Calculated properties

## HfTa2VO8 in C222, no. 21
HSE06 results
largest spin moment on one atom: 2.572 μB

## PuSi in Fm-3m, no. 225
HSE06 results
remark: not the ground state
largest spin moment on one atom: 4.813 μB
energy relative to the Pnma structure: 787.6 meV/atom

## HfTiMoCo in P4mm, no. 99
PBEsol results
remark: doubtful
largest spin moment on one atom: 0.406 μB

## TlAgMnSnCl6 in R3, on the lattice of TlAgMnSnBr6
WC results
largest spin moment on one atom: 4.444 μB

## W3FeS4 in P-1, no. 2
HSE12s results
largest spin moment on one atom: 3.617 μB

## H4FeO2Br2 in C2/m, no. 12, all spins aligned parallel
HSE06 results
largest spin moment on one atom: 3.654 μB

## C4H12Br4FeP in F-43m, +1% biaxial strain in the (001) plane
rVV10 results
largest spin moment on one atom: 3.676 μB
energy relative to the unstrained cell: 0.173 meV/atom
mean in-plane stress, positive in tension: 0.190 GPa

## Rb2FeBr5 in I4mm, no. 107
HSE06 results
remark: not the ground state
largest spin moment on one atom: 3.979 μB

## Ca2AlCrF10 in P-1, no. 2, pressure: 3 GPa
N12 results
largest spin moment on one atom: 2.748 μB

## CsScMnI6 in P312, no. 149
PBEsol results
largest spin moment on one atom: 4.311 μB
magnetocrystalline anisotropy (positive for an easy axis): 0.006 meV/atom
magnetocrystalline anisotropy per volume (positive for an easy axis): 0.021 MJ/m³
orbital moment of the most magnetic element: 0.029 μB

## YCuF6 in R-3, no. 148
rSCAN results
largest spin moment on one atom: 1.188 μB

## Ba2CoZnO2S2 in P3m1, no. 156, +3.6% (0001) biaxial strain
HSEsol results
largest spin moment on one atom: 2.596 μB

## RbCoO6Br in P312, no. 149
PBEsol results
largest spin moment on one atom: 0.631 μB

## PtCuF4 in Immm, no. 71, ε_[100] = +1.5%, uniaxial
HSE06 results
remark: doubtful: the k-mesh, or the interpolation on it, may be too coarse
largest spin moment on one atom: 0.722 μB

## CuFeO2 in P63/mmc, no. 194, magnetic moments in a 90° spiral
AM05+U results
remark: doubtful: it relaxed to a cell whose proportions differ from the given one's by over 8%
largest spin moment on one atom: 4.363 μB
energy relative to the parallel start: -4.037 meV per Fe atom
measured: CuFeO2 (R-3m): ordered moment 4.4 μB (for Fe, by neutron diffraction)

## CsAgRuCl6 in P312, no. 149
HSE06 results
remark: doubtful: the cells may be in different spin or electronic states, so their differences needn't come from the stated change
largest spin moment on one atom: 1.382 μB

## hexagonal U3O8, initial space group Amm2
OFR2 results
largest spin moment on one atom: 0.717 μB

## CaFeAs2O6 in R3, no. 146
CAM-B3LYP results
largest spin moment on one atom: 4.197 μB
median energy of the optical transitions: 10.40 eV

## U3Sb4 in I-43d, no. 220, +2.4% (111) biaxial strain
r²SCAN results
largest spin moment on one atom: 2.265 μB
measured: unstrained U3Sb4 (Th3P4 type, I-43d): ordered moment 2.36 μB (for U, U5-6 sites, net moment along [001])

## Sr3CoN3 in Cmcm, no. 63
N12 results
largest spin moment on one atom: 1.119 μB

## α-Sr2VO4 in I4/mmm, -1.5% biaxial strain in the (001) plane
HSE06 results
largest spin moment on one atom: 1.034 μB

## V6Fe11B5 in C2/m, no. 12
PBE results
largest spin moment on one atom: 1.920 μB

## β-Mn2V2O7, -0.8% (001) biaxial strain
MN15 results
largest spin moment on one atom: 4.560 μB
energy relative to the unstrained cell: 0.680 meV/atom
mean in-plane stress, positive in tension: -0.825 GPa
measured: unstrained Mn2V2O7 (alpha, triclinic, P-1): ordered moment 5.19 μB (single crystal, for Mn, 4 K, single-crystal neutron diffraction refinement)

## CeBr3 in Cmcm, no. 63
rev-vdW-DF2 results
largest spin moment on one atom: 0.986 μB